Crystal, Space group, System, Method, Remark, Ionization potential [eV], experiment
NiCoB2(110) surface, Amm2, 4.1 Å thin film, DFT (PBE), -, 5.31, -
lonsdaleite (carbon), -, "(10-11) facet, film thickness: 4.8 Å, termination: H", PBE0@PBE, -, 4.94, -
NaHFCl(11-20) surface, R3m, 10.2 Å thin film, PW91, -, 6.99, -
In2PAs(11-20) surface, R3m, 4.3 Å thin film, HSE06 hybrid DFT, -, 5.66, -
GaScN2(11-20) surface, P3m1, 5.0 Å thin film, DFT (PBEsol), -, 4.48, -
zincblende tin monocarbide(110) surface, -, "film thickness: 7.2 Å, termination: H", DFT (PBE), -, 4.61, -
Al2AsSb(11-20) surface, R3m, 4.2 Å thin film, HSE06@PBE, -, 5.74, -
Ga2TeSe, Cm, "sheet, 2 layers", DFT-LDA, doubtful, 5.51, -
GaAlN2(11-20) surface, P3m1, 7.9 Å thin film, HSE06@PBE, -, 6.57, -
AgP2VSe6, C2, "two-dimensional crystal, layer count 1", r²SCAN+D3(BJ), "doubtful: the cells may differ in a second way, such as a distortion that only some of them made, so their differences needn't come from the stated change", 5.64, -
zincblende gallium(III) antimonide(110) surface, -, 6.4 Å thin film, HSE06 hybrid DFT, -, 4.88, "ionisation energy 4.79 eV (single crystal, (110) face, 1x1 surface)"
AlGaInAs3(11-20) surface, P3m1, 4.1 Å thin film, HSE06 hybrid DFT, -, 5.73, -
strontium gallium tantalate (Sr2GaTaO6), I4/m, "(100) facet, 11.1 Å thin film", r2SCAN meta-GGA, -, 6.10, -
yttrium(III) fluoride (YF3), P-3m1, "(10-10) facet, 10.2 Å thin film", DFT (PBEsol), -, 8.90, -
zirconium orthogermanate (ZrGeO4), Cmmm, "(010) facet, 10.1 Å thin film", r2SCAN meta-GGA, -, 7.17, -
GaInSe2, P6_3mc, "two-dimensional crystal, 2 layers thick", PBE+D3(BJ), doubtful, 5.76, -
diamond cubic elemental silicon(001) surface, -, "film thickness: 21.7 Å, termination: H", HSE06@PBE, -, 5.11, -
ThCl4, I41/amd, "(110) surface, 9.0 Å film", HSEsol, -, 9.14, -
titanium orthosilicate (TiSiO4), P2/c, "(001) facet, 4.5 Å thin film", DFT (PBEsol), -, 5.90, -
MoW2S5Se, -, "neutral V(W) center (next to 5 S and 1 Se) in a sheet, supercell of 27 atoms", revPBE, doubtful, 5.38, -
BiLaOSe2(101) surface, P4/nmm, 7.9 Å thin film, r2SCAN meta-GGA, -, 4.37, -
In2Cu3ScO6(010) surface, C2/m, 14.8 Å thin film, HSE06 hybrid DFT, -, 4.79, -
GaAl2P3, Imm2, "(100) surface, 7.7 Å film", WC, -, 5.65, -
SnMgO2(010) surface, P2_1/m, 5.3 Å thin film, DFT (PBEsol), -, 4.52, -
wurtzite zinc monoxide(10-10) surface, -, 14.2 Å thin film, HSE06@PBE, -, 7.36, ionisation energy 7.82 eV ((10-10) face)
NbTaLi2O6(11-20) surface, R-3, 7.7 Å thin film, DFT (PBEsol), -, 6.96, -
SnGeSSe(11-20) surface, R3m, 8.0 Å thin film, DFT (PBE), -, 4.59, -
HfSSe, P3m1, "two-dimensional crystal, 2 layers thick", PBE0@PBE, "doubtful: the k-mesh, or the interpolation on it, may be too coarse", 6.48, -
Si3H, P-3m1, "sheet, 1 layer", HSE06@PBE, -, 4.96, -
lead sulphide (PbS), P6_3mc, "(10-10) facet, 10.7 Å thin film", r2SCAN meta-GGA, -, 5.12, PbS (Fm-3m): ionisation energy 5 eV (photoemission threshold)
InGa2PAs2, P3m1, "(11-20) surface, 4.1 Å film", DFT (PBE), -, 5.32, -
strontium dihydride (SrH2), -, "slab cut parallel to the (111) plane, film thickness ~10 Å", RPBE, -, 3.94, -